Ti$_{2}$SSe$_{2}$Te (space group P3m1) by DFT-LDA -> near-Fermi-level density of states (DOS, window half-width ≈ 0.4 eV) 0.620 states/eV per atom
MgCdZn2O4 (space group Amm2), +2% uniaxial strain along [100] by DFT (PBE) -> d$_{max}$ from Zn to its first coordination shell 2.075 angstrom, mean transverse normal strain -0.858 %
copper silver chloride Cu$_{3}$AgCl$_{4}$ (space group P-43m) by DFT (PBEsol) (remark: without LO-TO splitting) -> highest phonon wavenumber at q = 0 (without LO–TO splitting) 244 1/cm
barium strontium titanium oxide Ba$_{2}$SrTi$_{3}$O$_{9}$ (space group Cmmm), pressurized to 8 GPa by r2SCAN meta-GGA (remark: doubtful) -> directional harmonic mean hole mass ⟨1/m$_{h}$*⟩⁻¹ 1.149 m_0
Pb2SnTiO6 (space group P4mm) by r2SCAN meta-GGA -> conduction-band effective mass 0.55 m_0
CoPd2Ni (space group Pmm2) by MACE-MPA-0 (machine-learned potential) -> formation energy 0.04 eV/atom
ordered InAs$_{0.5}$Sb$_{0.5}$ (space group P3m1) by DFT (PBE) -> wavenumber of the lowest-lying optical phonon at the Brillouin zone centre (negative if imaginary) 33.30 1/cm
scandium thallium sulfide ScTlS$_{2}$ (space group P6$_{3}$/mmc), biaxial ε$_{∥}$ = -1%, (10-10) plane by r2SCAN meta-GGA -> lattice constant c 14.81 angstrom, mass density 5.683 g/cm³, avg. NN distance r$_{NN}$ 2.734 angstrom, shortest Tl–X distance (X in the first shell) 3.163 angstrom, d$_{max}$ from Tl to its first coordination shell 3.173 angstrom, perpendicular strain ε$_{⊥}$ along the (10-10) normal 0.676 % [observed: unstrained ScTlS2 (P63/mmc): a = 3.761, c = 14.942 Å (powder)]
ordered W$_{0.25}$Mo$_{0.75}$Te$_{2}$ (space group Pmm2), biaxial ε$_{∥}$ = -1.6%, (010) plane by TASK -> theoretical band-gap energy 0.95 eV
WSn$_{2}$S$_{3}$Se$_{3}$ (space group P3m1) by r2SCAN+rVV10 -> V/N 22.8 A^3/atom
B2 MgPd by DFT (PBE) -> V/N 16.6 A^3/atom [observed: volume 15.19 Å³/atom (diffraction)]
tungsten niobium sulfide WNbS$_{4}$ (space group P-6m2) by DFT (PBEsol) -> near-Fermi-level density of states (DOS, window half-width ≈ 0.2 eV) 0.422 states/eV per atom
cadmium tin sulfide CdSn$_{5}$S$_{6}$ (space group Pm), biaxial ε$_{∥}$ = +0.75%, (010) plane by r2SCAN+rVV10 -> a-axis lattice constant 5.998 angstrom, cell length b 3.984 angstrom, lattice constant c 12.17 angstrom, mass density 5.196 g/cm³, avg. NN distance r$_{NN}$ 2.619 angstrom, shortest S–X distance (X in the first shell) 2.561 angstrom
magnesium mercury oxide Mg$_{5}$HgO$_{6}$ (space group Cmmm), pressurized to 5 GPa by r2SCAN+rVV10 -> near-Fermi-level density of states (DOS, window half-width ≈ 0.4 eV) 0.015 states/eV per atom
cesium rubidium zirconium chloride CsRbZrCl$_{6}$ (space group F-43m), uniaxial strain ε = +1.6% along [110] by DFT (PBE) -> V/N 33.4 A^3/atom
TaSiAs (space group P4/nmm) by BLYP -> wavenumber of the lowest-lying optical phonon at the Brillouin zone centre (negative if imaginary) 92.11 1/cm
W$_{3}$MoSe$_{5}$Te$_{3}$ (space group Pm) by PBE+D3(BJ) -> V/N 21.4 A^3/atom
L12 TiPd3 (space group Pm-3m) by WC (remark: doubtful) -> near-Fermi-level density of states (DOS, window half-width ≈ 0.2 eV) 0.338 states/eV per atom
ZrCl4 (space group P2/c) by HSE06 hybrid DFT -> theoretical band-gap energy 4.86 eV
calcium iridium oxide CaIrO$_{3}$ (space group I4/mcm) by DFT (PBE) -> formation energy -1.58 eV/atom
lanarkite (Pb$_{2}$SO$_{5}$), [010] axis strained by -3%, remaining dimensions unchanged by DFT (PBE) -> E$_{strain}$ 3.197 meV atom⁻¹, uniaxial stress σ (positive in tension) -2.139 GPa
cobalt hafnium zirconium silicide Co$_{4}$HfZrSi$_{4}$ (space group C2/m), biaxial ε$_{∥}$ = -2.4%, (001) plane by DFT (PBE) -> V/N 13.1 A^3/atom
rocksalt HfN (space group Fm-3m) by DFT-LDA -> near-Fermi-level density of states (DOS, window half-width ≈ 0.2 eV) 0.292 states/eV per atom, mean Fermi speed 11.30 10⁵ m/s, G$_{H}$ 176.6 GPa, aggregate Young's modulus Y (VRH) 445.5 GPa, elastic stiffness c11 692.5 GPa, elastic stiffness c12 119.6 GPa [observed: shear modulus 141 GPa (isotropic average), Young's modulus 464 GPa (NaCl type), C11 679 GPa (295 K, neutron scattering), C12 119 GPa (rock salt)]
tungsten tin molybdenum telluride WSnMo$_{2}$Te$_{8}$ (space group P3m1) by rev-vdW-DF2 -> V/N 26.5 A^3/atom
WHfS4 (space group I-4) by DFT (PBEsol) -> V/N 22.3 A^3/atom
Al$_{3}$B$_{4}$N$_{6}$P (space group Imm2), biaxial ε$_{∥}$ = +2%, (100) plane by DFT (PBE) -> a-axis lattice constant 2.740 angstrom, cell length b 2.930 angstrom, lattice constant c 30.94 angstrom, mass density 3.198 g/cm³, avg. NN distance r$_{NN}$ 1.718 angstrom, shortest B–X distance (X in the first shell) 1.622 angstrom
MgSnSb2 (space group R3m), on the lattice of MgSnBi2 by DFT (PBE) (remark: doubtful) -> near-Fermi-level density of states (DOS, window half-width ≈ 0.2 eV) 0.211 states/eV per atom
HgMg$_{3}$S$_{2}$Se$_{2}$ (space group Cmm2) by HSE06@PBE -> theoretical minimum vertical band gap 2.485 eV
TaPtGe (space group P4/nmm), at 4 GPa by r2SCAN meta-GGA -> ΔV/V$_{0}$ -2.402 %
Al$_{8}$N$_{5}$P$_{3}$ (space group P3m1) by PET-OMat-S (machine-learned potential) -> wavenumber of the lowest-lying optical phonon at the Brillouin zone centre (negative if imaginary) 41.78 1/cm
hafnium niobium tantalum carbide HfNb$_{2}$TaC$_{4}$ (space group R3m) by PET-OMat-S (machine-learned potential) -> V/N 11.6 A^3/atom
Ge$_{2}$C$_{3}$ (space group R-3m), pressurized to 3 GPa by rVV10 -> near-Fermi-level density of states (DOS, window half-width ≈ 0.2 eV) 0.166 states/eV per atom